Computed values

trigonal Mo1 N2 Ti1 (space group P-3m1, trigonal), using the HfMoN2 cell parameters
functional: DFT-PBEsol
DOS near E_F (about ±0.2 eV): 0.309 states/eV per atom

ordered GeS0.5Se1.5, 2D slab, using the Sn2SSe3 cell parameters
functional: HSEsol
calculated direct band gap: 0.839 eV

SnSi3O8 (space group Fmm2)
functional: DFT-PBEsol
remark: doubtful
m_h* (harmonic average over directions): 1.971 mₑ

rock-salt CdO
functional: DFT-PBEsol
maximum zone-centre vibrational frequency of the computational cell: 432.3 cm^-1

fcc Sc
functional: PET-OMAD-S (machine-learned potential)
Hill-averaged shear modulus G_H: 24.03 GPa
modulus of elasticity (Hill average): 61.99 GPa
single-crystal elastic constant C11: 72.29 GPa
single-crystal elastic constant C12: 37.69 GPa
single-crystal elastic constant C44: 29.94 GPa
Poisson's ratio from the Hill-averaged bulk and shear moduli: 0.290
expt.: Sc (P63/mmc): Young's modulus 74.4 GPa (CRC handbook value), Poisson's ratio 0.279 (polycrystal, 295 K); Sc (α, close-packed hexagonal, P63/mmc): shear modulus 29.1 GPa (300 K)

wurtzite CdS (space group P63mc, hexagonal)
functional: DFT-PBEsol
remark: doubtful
static relative permittivity: 10
expt.: static permittivity 9.02 (300 K, for shear acoustic mode)

orthorhombic Au1 In4 (space group Ccce, orthorhombic), +2% biaxial strain in (010), no Poisson relaxation
functional: DFT (r2SCAN)
remark: doubtful
E_strain: 6.717 meV/atom

tetragonal Bi1 Br2 F2 Na1 (space group P4mm, tetragonal), +1% (001) biaxial strain
functional: SevenNet-l3i5 (machine-learned potential)
remark: without LO-TO splitting
highest-frequency Γ mode without LO–TO splitting: 258 cm^-1

rhombohedral ordered In0.5GaAl0.5O3 (space group R3, rhombohedral), +1.5% biaxial strain in (0001), no Poisson relaxation
functional: DFT-PBE
mean nearest-neighbor separation: 1.970 Å
minimum first-shell coordination distance d_min of Al: 1.909 Å
d_max from Al to its first coordination shell: 2.038 Å

NaBiO2 (space group R-3m)
functional: MACE-MPA-0 (machine-learned potential)
softest optical mode frequency at q = 0 (negative if unstable): -95.69 cm^-1

La2TiGaO6 (space group P4/mmm), on the lattice of La2TiScO6
functional: DFT-PBEsol
mean nearest-neighbor separation: 2.136 Å
mean distance d_avg of the 6 nearest atoms from the Ga site: 1.976 Å

orthorhombic O2 Si1 (space group Ima2, orthorhombic), +2% (001) biaxial strain
functional: CHGNet 0.3.0 (machine-learned potential)
cell volume per atom: 19 Å^3/atom
expt.: unstrained O2 Si1 (P3221): volume 12.54 Å³/atom (diffraction)

rhombohedral Cd1 In1 O4 Sc1 (space group R3m, rhombohedral)
functional: DFT (LDA)
remark: without LO-TO splitting
highest-frequency Γ mode without LO–TO splitting: 596 cm^-1

Cu3Au-type PaIr3, -1.2% (001) biaxial strain
functional: DFT-PBEsol
remark: without LO-TO splitting
highest-frequency Γ mode without LO–TO splitting: 181 cm^-1

monoclinic Al1 Cl4 Cu1 (space group P2/m, monoclinic), uniaxially strained by +2.4% along [100]
functional: DFT (r2SCAN)
remark: doubtful
m_h* (harmonic average over directions): 5.128 mₑ

SiGe2C (space group P-4m2), +1% uniaxial strain along [100]
functional: DFT-PBEsol
softest optical mode frequency at q = 0 (negative if unstable): 117.4 cm^-1

tetragonal Cl4 Pt1 Rb2 (space group P4/mmm, tetragonal)
functional: DFT-PBE
single-crystal elastic constant C33: 20.72 GPa
single-crystal elastic constant C44: 6.07 GPa
Poisson's ratio from the Hill-averaged bulk and shear moduli: 0.252
longitudinal wave velocity of the polycrystalline aggregate: 2.364 km/s
polycrystalline transverse sound velocity: 1.361 km/s
Θ_D (elastic): 138.0 K

monoclinic Ag5 Cu1 Sb2 (space group Pm, monoclinic)
functional: DFT-PBEsol
E_form: 0.1 eV atom⁻¹

trigonal ordered Ga2.5Al0.5N2P (space group P3m1, trigonal)
functional: DFT-PBEsol
remark: doubtful: it includes the strain energy of another functional's geometry
E_form: -0.4 eV atom⁻¹

trigonal Mg1 O3 Zn2 (space group P3m1, trigonal)
functional: PBE0
calculated band gap: 3.5 eV
expt.: Mg1 O3 Zn2 (alloy, P63mc): band gap 3.99 eV (film, optical transmission)

trigonal Mg1 Pb1 Se2 (space group P3m1, trigonal), using the PbCdSe2 cell parameters
functional: HSE06@PBE
calculated direct band gap: 2.477 eV

trigonal Cu2 In1 O4 Y1 (space group P-3m1, trigonal)
functional: MACE-MPA-0 (machine-learned potential)
Hill-averaged shear modulus G_H: 34.04 GPa
modulus of elasticity (Hill average): 92.78 GPa
single-crystal elastic constant C11: 155.3 GPa
single-crystal elastic constant C12: 66.74 GPa
single-crystal elastic constant C13: 87.53 GPa
single-crystal elastic constant C33: 261.8 GPa

orthorhombic Ge1 Pt3 Si1 (space group Cmcm, orthorhombic)
functional: MACE-MPA-0 (machine-learned potential)
Hill-averaged shear modulus G_H: 58.15 GPa
modulus of elasticity (Hill average): 158.6 GPa
Poisson's ratio from the Hill-averaged bulk and shear moduli: 0.364
longitudinal wave velocity of the polycrystalline aggregate: 4.333 km/s
polycrystalline transverse sound velocity: 2.004 km/s
Θ_D (elastic): 268.2 K

alpha-Si3N4
functional: PBE+D3
calculated direct band gap: 4.764 eV
expt.: optical gap 5.6 eV (powder, diffuse reflectance edge)

hexagonal Cl1 F1 Sr1 (space group P63/mmc, hexagonal), using the SrFBr cell parameters
functional: DFT-PBEsol
remark: without LO-TO splitting
highest-frequency Γ mode without LO–TO splitting: 288 cm^-1

B2 ScAg
functional: DFT-PBEsol
cell volume per atom: 19 Å^3/atom
expt.: volume 19.86 Å³/atom (diffraction)

hexagonal ordered Si0.5Ge0.5 (space group P63/mmc, hexagonal)
functional: DFT-PBEsol
bulk elastic modulus: 81 GPa

PbZrO3 (space group Amm2)
functional: DFT (LDA)
conduction-band effective mass: 0.36 mₑ

Bi1 Sb1 Te3, 2D slab
functional: DFT-PBE
calculated band gap: 0.8 eV

trigonal Mo1 S8 Ta1 W2 (space group P3m1, trigonal), uniaxially strained by -1.5% along [1-100]
functional: r²SCAN+D3(BJ)
average Poisson strain: 0.292 %

ceria (CeO2) (space group Fm-3m, cubic), +2% axial strain along [110] at fixed cross-section
functional: DFT-PBE
E_strain: 3.981 meV/atom
longitudinal stress in uniaxial tension (+) or compression (−): 4.822 GPa

vacancy-ordered double perovskite K2PtBr6, +3% biaxial strain in (001), no Poisson relaxation
functional: DFT (LDA)
remark: without LO-TO splitting
highest-frequency Γ mode without LO–TO splitting: 243 cm^-1
expt.: unstrained K2PtBr6 (cubic, Fm-3m): highest zone-centre phonon 251 cm⁻¹ (powder, infrared and INS)